{"formula": "SnGe3Te4", "sg": "Pmmm", "xc": "PET-OMAD-S (machine-learned potential)", "Hill-averaged shear modulus G_H [GPa]": 28.33, "Hill-averaged Young's modulus [GPa]": 70.87, "ν_H": 0.251, "v_L (polycrystal) [km s⁻¹]": 3.612, "transverse elastic wave velocity in the polycrystal [km s⁻¹]": 2.083, "Debye characteristic temperature from elastic data [K]": 229.7, "experimental value": "Ge0.75Sn0.25Te (alloy, R3m): longitudinal speed of sound 3 km/s (resonant ultrasound spectroscopy), transverse speed of sound 1.6 km/s (resonant ultrasound spectroscopy); SnGe3Te4 (alloy, R3m): shear modulus 16.5 GPa (resonant ultrasound spectroscopy at room temperature), Young's modulus 42.9 GPa (resonant ultrasound spectroscopy at room temperature), Poisson's ratio 0.29 (resonant ultrasound spectroscopy at room temperature)"}
{"formula": "Ca2MgCu2", "sg": "Immm", "xc": "PET-OMat-S (machine-learned potential)", "Hill-averaged shear modulus G_H [GPa]": 19.11, "Hill-averaged Young's modulus [GPa]": 49.43, "ν_H": 0.293, "v_L (polycrystal) [km s⁻¹]": 4.425, "transverse elastic wave velocity in the polycrystal [km s⁻¹]": 2.394, "Debye characteristic temperature from elastic data [K]": 279.4}
{"formula": "VWSiC3", "sg": "P3m1", "xc": "PET-MAD-S 1.6 (machine-learned potential)", "Hill-averaged shear modulus G_H [GPa]": 86.87, "Hill-averaged Young's modulus [GPa]": 230.9, "second-order elastic constant C11 [GPa]": 336.4, "second-order elastic constant C12 [GPa]": 132.7, "second-order elastic constant C13 [GPa]": 166.7, "second-order elastic constant C33 [GPa]": 454.8}
{"formula": "MnRhNiZn", "sg": "Pmmm", "xc": "PBEsol", "Hill-averaged shear modulus G_H [GPa]": 72.25, "Hill-averaged Young's modulus [GPa]": 192.2, "ν_H": 0.330, "v_L (polycrystal) [km s⁻¹]": 5.508, "transverse elastic wave velocity in the polycrystal [km s⁻¹]": 2.774, "Debye characteristic temperature from elastic data [K]": 399.4}
{"formula": "Hf5Ru4Co", "sg": "P4/mmm", "xc": "MACE-MPA-0 (machine-learned potential)", "Hill-averaged shear modulus G_H [GPa]": 78.79, "Hill-averaged Young's modulus [GPa]": 206.5, "second-order elastic constant C11 [GPa]": 318.7, "second-order elastic constant C12 [GPa]": 117.8, "second-order elastic constant C13 [GPa]": 116.2, "second-order elastic constant C33 [GPa]": 299.5}
{"formula": "LaPdSi2", "sg": "Cmcm", "xc": "PET-OMAD-S (machine-learned potential)", "Hill-averaged shear modulus G_H [GPa]": 45.76, "Hill-averaged Young's modulus [GPa]": 119.9, "ν_H": 0.310, "v_L (polycrystal) [km s⁻¹]": 5.041, "transverse elastic wave velocity in the polycrystal [km s⁻¹]": 2.645, "Debye characteristic temperature from elastic data [K]": 329.3}
{"formula": "InCuS2", "sg": "R-3m", "xc": "MACE-MPA-0+D3(BJ) (machine-learned potential)", "Hill-averaged shear modulus G_H [GPa]": 12.22, "Hill-averaged Young's modulus [GPa]": 34.50, "second-order elastic constant C11 [GPa]": 78.62, "second-order elastic constant C12 [GPa]": 40.19, "second-order elastic constant C13 [GPa]": 45.78, "second-order elastic constant C33 [GPa]": 223.3}
{"formula": "body-centered cubic niobium metal", "xc": "HSE06", "remark": "doubtful", "Hill-averaged shear modulus G_H [GPa]": 22.20, "ν_H": 0.442, "v_L (polycrystal) [km s⁻¹]": 4.962, "transverse elastic wave velocity in the polycrystal [km s⁻¹]": 1.598, "Debye characteristic temperature from elastic data [K]": 207.7, "experimental value": "shear modulus 39 GPa (bcc), Poisson's ratio 0.397 (bcc, 298 K), longitudinal speed of sound 5068 m/s (293 K), transverse speed of sound 2.1 km/s (polycrystal, 293 K), Debye temperature 276 K (calorimetric, limit T to 0 K)"}